DFT results

PbSnS2 [No. 38], (001) plane strained biaxially by +0.5% | DFT (LDA) | atomic volume 23.5 A^3/atom
rhombohedral LaAlO3 [R-3c] | MACE-MPA-0 (machine-learned potential) | atomic volume 11.2 A^3/atom; vs measured: volume 10.85 Å³/atom (diffraction)
Cd5OTe4 [No. 119], at p = 1.5 GPa | PET-OMat-S (machine-learned potential) | atomic volume 30.1 A^3/atom
TiMnTe4 [C2/m], at 2 GPa | rev-vdW-DF2 | atomic volume 24.6 A^3/atom
WMoRuNi [No. 25], uniaxial strain ∥ [010]: -1.6% | DFT-r2SCAN | atomic volume 13.9 A^3/atom
In3AlP2Sb2 [No. 5] | DFT-PBEsol | atomic volume 28.4 A^3/atom
Pb4SbBr5 [No. 12] | DFT-HSE06 | atomic volume 38.4 A^3/atom
In5Au2SnSb [No. 44] | PET-OMat-S (machine-learned potential) (remark: doubtful: it relaxed to a cell whose proportions differ from the given one's by over 8%) | atomic volume 27.7 A^3/atom